Computed values

According to TM, cubic Co3FeN4 (#215) has a volume of 9.4 Å³/atom.
According to PET-OMat-S (machine-learned potential), monoclinic GeSi2Sn3 (#8) has a volume of 28.4 Å³/atom.
According to DFT (r2SCAN), Ag5CuAu (P2/m) has a volume of 16.5 Å³/atom.
At the hybrid DFT (HSE06) level, orthorhombic ordered In0.8Ga0.2N (#44) shows a volume of 14.6 Å³/atom.
At the DFT (r2SCAN) level, PbGa2O4 (Fd-3m) shows a volume of 12.8 Å³/atom. As measured, PbGa2O4 (P1) has a volume of 15.07 Å³/atom (diffraction).
According to DFT-PBEsol, Hf3C2 (C2/m) has a volume of 14.6 Å³/atom.
According to DFT-PBEsol, orthorhombic GaIrY (#62) has a volume of 18.5 Å³/atom.
At the DFT-PBEsol level, URuB4 (Cmmm) shows a volume of 9.8 Å³/atom.
At the hybrid DFT (HSE06) level, monoclinic In3Lu3SeTe5 (#8) shows a volume of 32.7 Å³/atom.
According to DFT (r2SCAN), cubic Cs2I6Th (#225) has a volume of 50.0 Å³/atom.
According to PET-MAD-S 1.6+D3(BJ) (machine-learned potential), tetragonal Li2Os2PbSnV2 (#115) has a volume of 15.0 Å³/atom.
At the DFT-PBEsol level, orthorhombic PtSiTa (#62) shows a volume of 14.9 Å³/atom.